Simulation summary

formula	symmetry	case	theory	volume [Å³ per atom]	measured
tetragonal ordered InP₀.₈Sb₀.₂	I-4	-	GFN1-xTB (tight binding)	27.8	-
tetragonal PdPtAl₄	P4/mmm	-	SCAN+rVV10	16.7	-
rhombohedral Sn₂Zn₃SeTe₄	R-3m	-	r2SCAN+rVV10	25.3	-
BaTeSe2	P4mm	+2% biaxial strain in the (001) plane	PET-OMAD-S (machine-learned potential)	31.0	-
orthorhombic Y₃AgAu₂Cu₃In₃	Imm2	-	HSE12s	19.9	-
cubic Sc₄NO₃	Pm-3m	-	DFT-r2SCAN	11.0	-
Sr2AgZn	Amm2	-	DFT (LDA)	28.7	-
V3Mo2Ru	P4/mmm	-	optB88-vdW	14.1	-
rhombohedral BaAlGaB₂O₇	R3	-1.2% uniaxial strain along [11-20]	PET-OMat-S (machine-learned potential)	15.6	-
orthorhombic RuPdZnGa	Pmmm	-	TPSS	13.7	-
monoclinic Pd₃Ag₂Sn	P2/m	-	DFT-HSE06	16.7	-
BaSrMg4Ag6	P6/mmm	-	DFT-PBEsol	22.6	-
monoclinic ordered KGaSTe₀.₅Se₀.₅	Pm	-	PBEsol0	31.4	-
rhombohedral ordered Mg₀.₂₅Hg₀.₂₅Zn₀.₅S	R3m	-	DFT-PBEsol	21.5	-
LaNiSn2Ge	I4mm	-	WC	21.7	-
monoclinic ordered Sb₁.₅As₂.₅Ga₀.₅Al₀.₅	Cm	-	DFT-PBEsol	22.5	-
Cd4SSeTe2	P3m1	-	Stillinger-Weber (force field)	29.9	-
LaAlOTe2	Pca21	-	DFT-HSE06	25.3	-
Zn3SSe2	I-4m2	+0.8% biaxial strain in the (001) plane	DFT-r2SCAN	21.8	-
A15 Nb₃In	-	+1% biaxial strain in the (110) plane	BLYP	19.7	unstrained Nb3In (Pm-3n): volume 18.64 Å³/atom (diffraction)
tetragonal ordered Sr₀.₅Ca₀.₅La₂InN	I4/mmm	-	r2SCAN+SOC	26.9	-
Nb2Pt3	Immm	-	DFT-r2SCAN	16.1	-
monoclinic W₃VN₄	Pm	-	PET-MAD-S 1.6 (machine-learned potential)	11.3	-
orthorhombic Mg₂GaPN₄	Pmn2₁	-1.6% biaxial strain in the (001) plane	r2SCAN+D3(BJ)	10.6	-